compound & symmetry & case & measured & theory & V/N [Å3/atom] \\
\hline
TiNi₂Si₂ & Fmmm & - & - & MACE-MPA-0 (machine-learned potential) & 13.1 \\
Li₂MgZnAs₂ & P4̄m2 & - & - & PBEsol & 18.2 \\
Nb5V2 & R-3m & - & - & r2SCAN & 16.7 \\
NbMoB₂ & Pmc2₁ & - & - & r2SCAN+SOC & 10.9 \\
Sc₂PS & C2/m & - & - & r2SCAN-L & 18.2 \\
TiNbO4 & I-4m2 & -2% uniaxial strain along [001] & - & SevenNet-0 (machine-learned potential) & 12.5 \\
Cu2Ag3 & Immm & - & - & r2SCAN & 15.0 \\
CaZr2SeO8 & Cmmm & - & - & MACE-MPA-0 (machine-learned potential) & 12.7 \\
ZrWC & P6̄2m & - & - & PBEsol & 13.2 \\
Ti₂VWN₂ & P4mm & - & - & r2SCAN & 12.1 \\
BaHOI & P6₃mc & - & - & r2SCAN & 26.6 \\
Al₄PAs₂Sb & I4̄ & - & - & PBEsol & 23.6 \\
cubic Na₃Sb & - & -1% uniaxial strain along [001] & unstrained Na3Sb (P63/mmc): volume = 29.48 Å³/atom (diffraction) & LDA & 24.3 \\
Nd3PbN & Pm-3m & - & - & LDA+U & 23.5 \\
Pb₂Cd₂S₃Te & Pm & - & - & r2SCAN & 30.3 \\
Na₂BeGeSe₄ & I4̄ & - & - & PBEsol & 23.7 \\
ZnHfN₂ & I4₁/amd & - & - & PET-OMAD-S (machine-learned potential) & 11.0 \\
K₂SnTaO₆ & Fm3̄m & - & - & r2SCAN & 13.2 \\
ordered TiGe₀.₅Si₁.₅ & Pmm2 & - & - & r2SCAN & 14.5 \\
Pb₄CdSTe₄ & R3̄m & at 6 GPa & - & CHGNet 0.3.0 (machine-learned potential) & 28.8 \\
Sr2Mg3O5 & Immm & +0.8% uniaxial strain along [001] & - & HSE06 & 12.9 \\
Rb₂SeI₄ & I4/mmm & - & - & HSE06 & 48.7 \\
MgSe & P4₂/mnm & +0.8% biaxial strain in the (100) plane & - & CHGNet 0.3.0 (machine-learned potential) & 27.7 \\
MgSiO₃ & R32 & - & MgSiO3 (Pbca): volume = 10.42 Å³/atom (diffraction) & LDA & 8.5 \\